Computed values

Q: What does r2SCAN meta-GGA give for Ni₂Co (space group Pnma, no. 62)?
A: The incompressibility is 223 GPa.

Task: estimate the r2SCAN meta-GGA result for GaFeIr₂ (space group I4/mmm, no. 139).
Answer: calculated E_g^SOC 0.00 eV

Q: What does r2SCAN meta-GGA give for Al₂Pt₇Ba₃ (space group R-3m, no. 166)?
A: The interband contribution to ε_2 at 3 eV is 9.6 and the interband contribution to ε_2 at 5 eV is 6.5.

Task: estimate the r2SCAN meta-GGA result for Co₂MoNb₃ (space group Fmm2, no. 42).
Answer: incompressibility 226 GPa

Q: What does r2SCAN meta-GGA give for AlGaCaS₄ (space group Cmcm, no. 63)?
A: The mean atoms-in-molecules (AIM) basin volume for Ca is 13.4 Å³, the mean atoms-in-molecules (AIM) basin volume for Ga is 12.7 Å³, the mean atoms-in-molecules (AIM) basin volume for Al is 5.4 Å³ and the mean atoms-in-molecules (AIM) basin volume for S is 32.0 Å³.

Q: What does r2SCAN meta-GGA give for Ni₂TaHf₃ (space group Fmm2, no. 42)?
A: The small-sphere absorption in water over the 400–700 nm range is 16 μm²/μm³ and the small-sphere absorption in water over the 700–1350 nm range is 3.8 μm²/μm³.

Q: What does r2SCAN meta-GGA give for Ga₃PdLa₂Ge₄ (space group P-4m2, no. 115)?
A: The optical dielectric constant (real part, 633 nm) is -2.6 and the optical dielectric constant (imaginary part, 633 nm) is 27.

Q: What does HSE06 hybrid DFT give for Cu₂Cs₃I₅ (space group Pnma, no. 62)?
A: The calculated min. direct gap is 3.86 eV, the calculated E_g^SOC is 3.68 eV and the calculated smallest direct gap including spin–orbit coupling (SOC) is 3.68 eV.
In experiments on it, the band gap is 3.8 eV (single crystal) and the optical gap is 4.1 eV (300 K, lowest peak of the photoluminescence excitation spectrum).